Formula	Symmetry	Case	Method	Remark	Result	experiment
Ru7 Ti5	#164	-	r2SCAN	-	energy of formation -0.32 eV/atom	-
Mo3VSeTe7	P3m1	As substituting for Te (site 6 of 7), 1 in 21	rVV10	-	substitution energy 0.63 eV	-
Bi2 F8 Ni1	#12	2D sheet, thickness 1 layer	r2SCAN+rVV10	not the ground state	energy of formation -2.37 eV/atom	-
Ag4 Ca3 Mg7	#12	neutral magnesium interstitial (Mg_i), simulation box of 42 atoms	PBEsol	-	density of states within about 0.4 eV of the Fermi level 0.526 states/eV per atom	-
ordered In0.75Ga0.25Bi	#215	substitutional aluminum on the gallium site (Al_Ga), substitution level 1/4	r2SCAN	-	lattice constant a 6.471 Å; mean distance from the doped site to its 10 nearest neighbours 3.198 Å; change in volume per atom 0.629 %	-
LiO (lithium peroxide)	#187	-	r2SCAN	-	volume 8.2 Å³/atom	LiO (P63/mmc): volume 8.47 Å³/atom (diffraction)
AlCl3 (aluminum chloride)	-	substitutional lead on the aluminum site (Pb_Al) in a sheet, substitution level 1/8	r2SCAN	-	electron affinity 6.71 eV	-
Ir1 Pd1 Rh6	#123	substitutional cobalt on the palladium site (Co_Pd), substitution level 1/4	r2SCAN	-	lattice constant a 3.807 Å; lattice constant c 7.626 Å; mean distance from the doped site to its 12 nearest neighbours 2.675 Å; change in volume per atom -0.680 %	-
C5 Hf1 Zr5	#2	neutral zirconium vacancy defect (Vac_Zr) (site 1 of 3), 33-atom supercell, elemental reference states	r2SCAN	-	defect formation energy 5.41 eV	-
C11b Cr2Al	I4/mmm	Mo substituting for Cr, 25% Mo	MS0	-	density of states within about 0.4 eV of the Fermi level 0.628 states/eV per atom	-
Ca2CuO3 (dicalcium cuprate)	#71	(100)-oriented surface, d_slab = 6.5 Å	HSE06	-	computed band gap 0.00 eV	bulk Ca2CuO3 (Immm): band gap 1.7 eV (electron spectroscopy)
Ag1 P2 S6 V1	-	substitutional magnesium on the phosphorus site (Mg_P) in a sheet, substitution level 1/4	r2SCAN	not the ground state	computed gap between filled and empty levels 0.369 eV	-